Calculated properties

Within r2SCAN, Mo3CrN4 (space group P-3m1) is found to have an atomic volume of 9.5 Å^3/atom.
Within RPBE, strontium manganite (space group #221) (remark: not the ground state) is found to have an atomic volume of 11.8 Å^3/atom. As measured, SrMnO3 (P63/mmc) has a volume of 11.64 Å³/atom (diffraction).
Within PBEsol, Co3Ir2Si10 (space group #12) is found to have a mean density of states in a window of roughly ±0.4 eV centred on E_F of 0.338 states/eV per atom.
Within r2SCAN, NaBiHf2O6 (space group P4/mmm) is found to have a theoretical min. direct gap of 3.139 eV.
hexagonal-diamond germanium (space group #194) (+3% strain along [11-20], no Poisson relaxation) was studied in PET-OMAD-S (machine-learned potential) (remark: without LO-TO splitting), where its highest phonon wavenumber at q = 0 (without LO–TO splitting) equals 275 cm^-1. Experimentally, unstrained Ge (4-layer polytype, P63/mmc) has a highest zone-centre phonon of 299 cm⁻¹ (powder, Raman).
Within LDA, Ca2SbH (space group #187) (under an applied pressure of 6 GPa) is found to have a hole effective mass (harmonic mean over directions) of 0.972 m₀.
Within PBE, CsCrP2Se7 (space group #5) (under an applied pressure of 1 GPa) is found to have a maximum first-shell P–neighbour separation r_max of 2.321 Å and a change in cell volume of -8.151 %.
ordered Zr0.5Hf0.5Si2 (space group #12) was studied in SevenNet-0 (machine-learned potential), where its formation enthalpy equals -0.62 eV/atom.
zinc blende gallium antimonide was studied in HSE06, where its theoretical band-gap energy equals 0.27 eV. Experimentally, it has a band gap of 0.75 eV (zincblende, 300 K).
IrPdGe2 (space group Pmc21) was studied in TPSS (remark: doubtful: it includes the strain energy of another functional's geometry), where its formation enthalpy equals -0.42 eV/atom.
Within r2SCAN, SnSiO4 (space group P21/c) (-2.4% biaxial strain in the (001) plane) is found to have a hole effective mass (harmonic mean over directions) of 1.409 m₀, an E(ε) − E(0) of 17.41 meV/atom and an average in-plane stress (tensile positive) of -11.88 GPa.
Within PBE, ordered Mg0.5Zn0.5O (space group #156) (+1.5% equibiaxial strain in (0001)) is found to have a theoretical band-gap energy of 1.83 eV. In experiments on Mg0.5Zn0.5O (alloy, P63mc), the band gap is 4.5 eV (film).
MgCdPI (space group #156) (-0.5% equibiaxial strain in (0001)) was studied in PBE+D3(BJ), where its atomic volume equals 30.3 Å^3/atom.
Within PBEsol, WNbIr2O8 (space group #47) (remark: doubtful: it includes the strain energy of another functional's geometry) is found to have a formation enthalpy of -1.60 eV/atom.
A15 Nb3Si (under an applied pressure of 4 GPa) was studied in PW91, where its mean density of states in a window of roughly ±0.2 eV centred on E_F equals 1.302 states/eV per atom.
Within PET-OMAD-S (machine-learned potential), CsGeClI2 (space group #47) is found to have a formation enthalpy of -1.07 eV/atom.
Within HSE06@PBE, NbOCl3 (space group P-421m) (+3.6% uniaxial strain along [100], other dimensions held) is found to have a theoretical min. direct gap of 4.624 eV.
Within PBE, NbMoN2 (space group #164) (remark: doubtful: it includes the strain energy of another functional's geometry) is found to have a formation enthalpy of -0.71 eV/atom.
A freestanding sheet of ordered W0.25Mo0.75S0.25Se1.75 (isotropic in-plane strain of +1%) was studied in Stillinger-Weber (force field), where its E(ε) − E(0) equals 2.604 meV/atom and its average in-plane stress σ_2D (+ tensile, − compressive) equals 1.315 N/m.
SnSi2O6 (space group #5) (-1% [100] uniaxial strain) was studied in LDA, where its E(ε) − E(0) equals 0.215 meV/atom and its uniaxial normal stress (compression negative) equals -0.316 GPa.
Within r2SCAN, ordered Mg0.25Cd0.5Zn0.25Se (space group #38) (-3.6% strain along [100], no Poisson relaxation) is found to have a theoretical min. direct gap of 1.577 eV.
Within HSE06+D3(BJ), MgHgH3F (space group Amm2) is found to have a theoretical min. direct gap of 1.612 eV.
Ti3MoCN (space group #44) (-1.5% [010] uniaxial strain) was studied in PBEsol, where its mean density of states in a window of roughly ±0.2 eV centred on E_F equals 0.522 states/eV per atom, its E(ε) − E(0) equals 3.282 meV/atom and its uniaxial normal stress (compression negative) equals -5.135 GPa.
Within MACE-MPA-0 (machine-learned potential), α-gallium oxide (under an applied pressure of 15 GPa) is found to have an atomic volume of 9.3 Å^3/atom. Experimentally, Ga2O3 (C2/m) at ambient pressure has a volume of 10.44 Å³/atom (273 K, diffraction).
Within optB88-vdW, Pb2ZrNbO6 (space group #25) is found to have a formation enthalpy of -2.55 eV/atom.
CSi9 (space group #8) (-2.4% [001] uniaxial strain) was studied in r2SCAN, where its unit-cell edge length a equals 12.21 Å, its cell parameter along the b axis equals 3.702 Å, its unit-cell parameter c equals 8.852 Å, its density equals 2.509 g/cm³, its average nearest-neighbour interatomic distance equals 2.166 Å and its shortest Si–X distance (X in the first shell) equals 1.903 Å.
Within PBEsol, Pb2TiTaO6 (space group #123) (+1.6% strain along [110], no Poisson relaxation) is found to have a mean density of states in a window of roughly ±0.2 eV centred on E_F of 0.299 states/eV per atom, an E(ε) − E(0) of 2.451 meV/atom and a uniaxial normal stress (compression negative) of 4.326 GPa.
Within PBE, ordered Hf0.75Ti0.25O2 (space group #115) (under an applied pressure of 12 GPa) is found to have an atomic volume of 10.4 Å^3/atom.
KMnP (space group #129) (+1.5% equibiaxial strain in (001)) was studied in PBE (remark: not the ground state), where its mean density of states in a window of roughly ±0.2 eV centred on E_F equals 0.805 states/eV per atom, its degree of spin polarisation around E_F equals -50.63 %, its maximum site-projected spin moment equals 1.733 μB, its E(ε) − E(0) equals 3.040 meV/atom and its average in-plane stress (tensile positive) equals 1.134 GPa. In experiments on unstrained KMnP (P4/nmm), the ordered moment is 3.96 μB (powder, for Mn, 12 K, neutron diffraction).
Within SCAN, Li3Zn (space group #225) is found to have an atomic volume of 16.2 Å^3/atom.
SnPtS4 (space group #10) was studied in PBE+D3(BJ), where its hole effective mass (harmonic mean over directions) equals 0.498 m₀.
Within revTPSS, Ag3Cu3Sn2 (space group #25) ((001) plane strained biaxially by -1.5%, remaining dimensions unchanged) is found to have a mean density of states in a window of roughly ±0.2 eV centred on E_F of 0.260 states/eV per atom.